Calculated properties

| Compound | Symmetry | Case | Method | Remark | Result | lab value |
|---|---|---|---|---|---|---|
| BiCuTe2 | No. 62 | - | HSE06 hybrid DFT | - | computed band gap 0.71 eV | - |
| Zr2N | No. 141 | (100)-oriented surface | RPBE | - | RPBE-calculated hydrogen adsorption energy ΔE_H* -0.73 eV; OH adsorption energy (RPBE) -1.978 eV; energy of adsorption of H minus that of OH using the Hammer–Hansen–Nørskov revised PBE (RPBE) functional 1.25 eV | - |
| K2Pd2Sb | R-3m | - | r2SCAN meta-GGA | - | mass density 3.62 g cm⁻³; energy relative to competing phases 47 meV atom⁻¹; E_coh 2.88 eV per atom; density of states at the Fermi level 0.60 per eV per atom | - |
| tetragonal Ru2Ge3 | - | - | r2SCAN+rVV10 | - | V/N 15.1 Å³/atom | volume = 14.76 Å³/atom (diffraction) |
| ordered Cd0.5Zn0.5Se | No. 122 | (110)-oriented surface | the study of adsorption in HSE06 (starting from r2SCAN+rVV10's structures) | - | HSE06 adsorption energy of O 2.58 eV; HSE06 adsorption energy of S 0.97 eV; E_ads(O) − E_ads(S) (HSE06) 1.60 eV | - |
| CeIr2B | No. 141 | - | r2SCAN meta-GGA | - | net spin moment 0.14 μB/atom | - |
| TiMn8Ni9Al18 | C2/m | (11-1) surface | r2SCAN meta-GGA | - | E_vac − E_F 4.70 eV | - |
| Al2SnO5 | Cmcm | - | an optimally tuned hybrid with spin-orbit coupling | - | computed band gap 6.54 eV | - |
| Zr5Al3N | No. 193 | He interstitial | r2SCAN meta-GGA | in a cell of 18 atoms | E_bind (single He interstitial) -2.51 eV; volume change on inserting one He atom 6.2 Å^3 | - |
| V8Cr | No. 139 | (100)-oriented surface | r2SCAN meta-GGA | - | surface energy γ 2.45 J/m^2 | - |
| SrPtIn | No. 62 | - | r2SCAN meta-GGA | - | K_0 70 GPa | - |
| Zn8Ti7GeN16 | No. 1 | - | r2SCANh | - | V/N 11.8 Å³/atom | - |
| Ag2CdGeS4 | No. 7 | - | r2SCAN meta-GGA | - | computed band gap 1.34 eV | Ag2CdGeS4 (orthorhombic): band gap = 2.32 eV |
| BeGeN2 | No. 33 | - | HSE06 with spin-orbit coupling where it matters, over all directions | - | electron effective mass m* 0.38 m0 | - |
| NbNiB3 | Cmcm | - | DFT (PBEsol) | - | K_0 289 GPa | - |
| CaV2O6 (calcium metavanadate) | No. 12 | - | an optimally tuned hybrid (PBE-based) | - | computed lowest direct band gap minus fundamental band gap from the optimally tuned hybrid 0.02 eV; short-range HFX fraction α_SR (tuned) 22.3 %; position variance ⟨r²⟩ − ⟨r⟩² of the tuning Wannier function 1.07 Å² | - |
| Y3Mg2Pd3 | No. 193 | (10-12)-oriented surface | r2SCAN meta-GGA | - | E_vac − E_F 3.30 eV | - |
| Li16Tl15MgZn16S32 | No. 1 | - | r2SCANh | - | V/N 21.0 Å³/atom | - |
| HgGaSbTe | No. 160 | K interstitial | the study of a defect (r2SCAN+rVV10, against HSE06's band edges) | - | defect formation enthalpy at mid-gap E_F under the growth conditions most favourable to the defect 1.76 eV; ΔE_f of the interstitial (E_F at mid-gap, μ of the pure element) -0.35 eV | - |
| Co20Ga3B6 | Fm-3m | (100) surface | r2SCAN meta-GGA | - | surface energy γ 2.43 J/m^2 | - |
| Al7BN8 | No. 8 | interstitial N | the study of a defect (r2SCAN, against HSE06's band edges) | - | defect formation enthalpy at mid-gap E_F under the growth conditions most favourable to the defect 3.75 eV; ΔE_f of the interstitial (E_F at mid-gap, μ of the pure element) 2.72 eV | - |
| PrCuAl2 | No. 166 | (0001)-oriented surface | r2SCAN meta-GGA | on (0001), C next to Pr, H to Cu and Pr | final-state energy for CH4 dissociation onto adjacent sites (r2SCAN) 0.09 eV | - |
| Nb4VO12 | P1 | - | r2SCAN+U | - | mass density 4.75 g cm⁻³; energy relative to competing phases 49 meV atom⁻¹ | - |
| BaSrZrSnO6 | P4/nmm | (103) surface | r2SCAN+rVV10 | - | surface energy γ 1.58 J/m^2 | - |